Q: What does PBEsol+DMFT give for ErCoAg in Imma?
A: The largest persistent d-electron local moment in the paramagnet is 0.516 μ_B, the largest instantaneous d-shell magnetic moment is 1.524 μ_B and the quasiparticle mass enhancement is 1.687.

Q: What does revTPSS give for monoclinic Nb2V2CN3 in No. 10?
A: The calculated electronic band gap is 0.00 eV.

Q: What does HSE06 hybrid DFT give for monoclinic Ca2Cd3ZnO6 in No. 5?
A: The calculated electronic band gap is 2.55 eV.

Task: estimate the r2SCAN meta-GGA result for cubic Ni3PdTl8 in No. 221.
Answer: lowest optical-branch frequency at the BZ center (negative for an imaginary mode) 25.53 1/cm

Task: estimate the DFT-LDA result for rhombohedral ThOHI in No. 166.
Answer: heat of formation -2.43 eV atom⁻¹

Q: What does r2SCAN meta-GGA give for tetragonal Hf2VRu in No. 123 (remark: not the ground state)?
A: The atomic volume is 17.7 Å³ per atom.

Task: estimate the HSEsol result for tetragonal Cu3Ag in No. 139 (cell parameters taken from Cu3In).
Answer: N(E) within ~0.2 eV of E_F 0.237 states/eV per atom and mean carrier speed at the Fermi energy 13.62 10⁵ m/s

Q: What does r2SCAN meta-GGA give for orthorhombic Ca2CuO3 in No. 71 (-1% [100] uniaxial strain)?
A: The lattice parameter a is 3.215 Å, the length of lattice vector b is 3.787 Å, the cell parameter along the c axis is 12.12 Å, the mass per unit volume is 4.315 g/cm³, the mean nearest-neighbor separation is 2.048 Å and the minimum first-shell distance around Cu is 1.894 Å.
Measurements on Ca2CuO3 (Immm) find a = 3.259, b = 3.779, c = 12.239 Å (diffraction, on the paper's own axes). Measurements on unstrained Ca2CuO3 (Immm) find a density of 4.28 g/cm³ (single crystal, directly measured density).

Task: estimate the mBEEF result for tetragonal MgNb2Ni3 in No. 123.
Answer: N(E) within ~0.2 eV of E_F 0.673 states/eV per atom

Q: What does CAM-B3LYP give for triclinic Sc4La3BiO12 in No. 1 (+1% (001) biaxial strain)?
A: The calculated electronic band gap is 7.65 eV.

Q: What does DFT (PBEsol) give for tetragonal SrScSb in No. 139 (remark: without LO-TO splitting)?
A: The ω_max(Γ) is 217 1/cm.

Task: estimate the GW (G₀W₀@r²SCAN) result for monoclinic Ga2SeS2 in No. 8.
Answer: calculated electronic band gap 2.34 eV